When FeAlO4H2 (space group Pm) is calculated with r2SCAN+rVV10, the maximum local magnetic moment is 3.83 Bohr magnetons, the μ0M is 0.00 T and the energy gain of the FM state over the most stable alternative spin configuration is -53 meV per magnetic atom. We ran r2SCAN+rVV10 on CrBaF8 (space group P-1) and found that its maximum local magnetic moment is 0.57 Bohr magnetons, its μ0M is 0.11 T and its energy gain of the FM state over the most stable alternative spin configuration is 22 meV per magnetic atom. When Fe4MnSc (space group F-43m) is calculated with r²SCAN, the maximum local magnetic moment is 3.84 Bohr magnetons, the μ0M is 1.80 T, the absolute DOS spin polarization at EF is 74 % and the energy gain of the FM state over the most stable alternative spin configuration is 36.5 meV per magnetic atom. When NiLiF2 (space group C2/m) is calculated with r2SCAN+U, the maximum local magnetic moment is 1.01 Bohr magnetons, the μ0M is 0.00 T and the energy gain of the FM state over the most stable alternative spin configuration is -10.6 meV per magnetic atom. When SnNiV (space group P6_3/mmc) is calculated with r²SCAN, the maximum local magnetic moment is 2.10 Bohr magnetons, the μ0M is 0.00 T, the absolute DOS spin polarization at EF is 0.0 % and the energy gain of the FM state over the most stable alternative spin configuration is -124 meV per magnetic atom. We ran r²SCAN on V3S8 (space group P-3m1) (remark: the magnetic order is undecided) and found that its maximum local magnetic moment is 0.34 Bohr magnetons, its μ0M is 0.05 T, its absolute DOS spin polarization at EF is 5 % and its energy gain of the FM state over the most stable alternative spin configuration is -0.3 meV per magnetic atom. We ran r²SCAN on MoTi (space group Fd-3m) and found that its maximum local magnetic moment is 0.80 Bohr magnetons, its μ0M is 0.37 T, its absolute DOS spin polarization at EF is 27 % and its energy gain of the FM state over the most stable alternative spin configuration is 12 meV per magnetic atom. When Ba3SnN (space group P63/mmc) is calculated with r²SCAN, the maximum local magnetic moment is 0.41 Bohr magnetons, the μ0M is 0.06 T, the absolute DOS spin polarization at EF is 55 % and the energy gain of the FM state over the most stable alternative spin configuration is 8 meV per magnetic atom. We ran r²SCAN on RuV2Si (space group F-43m) and found that its maximum local magnetic moment is 1.79 Bohr magnetons, its μ0M is 0.44 T, its absolute DOS spin polarization at EF is 89 % and its energy gain of the FM state over the most stable alternative spin configuration is 50 meV per magnetic atom. We ran r²SCAN on AuTi3B4 (space group P-6m2) (remark: the magnetic order is undecided) and found that its maximum local magnetic moment is 0.07 Bohr magnetons, its μ0M is 0.04 T, its absolute DOS spin polarization at EF is 3 % and its energy gain of the FM state over the most stable alternative spin configuration is 0.0 meV per magnetic atom. We ran r²SCAN on Li2MnWO6 (space group R-3) and found that its maximum local magnetic moment is 2.43 Bohr magnetons, its μ0M is 0.00 T and its energy gain of the FM state over the most stable alternative spin configuration is -11.8 meV per magnetic atom. We ran r2SCAN+U on CrLi2F4 (space group C2/m) (remark: the magnetic order is undecided) and found that its maximum local magnetic moment is 3.07 Bohr magnetons, its μ0M is 0.60 T and its energy gain of the FM state over the most stable alternative spin configuration is 0.0 meV per magnetic atom. We ran r2SCAN+U+rVV10 on CrInO3 (space group R3c) (remark: the magnetic order is undecided) and found that its maximum local magnetic moment is 2.45 Bohr magnetons, its μ0M is 0.64 T and its energy gain of the FM state over the most stable alternative spin configuration is 0.0 meV per magnetic atom. Measurements on CrInO3 (Pnma) find an ordered moment of 2.5 μB (for Cr, at 1.5 K, by neutron diffraction, on a polycrystal). We ran r²SCAN on Al6TcTi (space group P4/mmm) (remark: the magnetic order is undecided) and found that its maximum local magnetic moment is 0.90 Bohr magnetons, its μ0M is 0.00 T, its absolute DOS spin polarization at EF is 0.0 % and its energy gain of the FM state over the most stable alternative spin configuration is -1 meV per magnetic atom. When Zn3Ru (space group I4/mmm) is calculated with r²SCAN, the maximum local magnetic moment is 0.50 Bohr magnetons, the μ0M is 0.10 T, the absolute DOS spin polarization at EF is 3 % and the energy gain of the FM state over the most stable alternative spin configuration is 12 meV per magnetic atom. When CoSeBr (space group Pmmn) is calculated with r2SCAN+rVV10 (remark: the magnetic order is undecided), the maximum local magnetic moment is 0.08 Bohr magnetons, the μ0M is 0.00 T, the absolute DOS spin polarization at EF is 56 % and the energy gain of the FM state over the most stable alternative spin configuration is 0.0 meV per magnetic atom.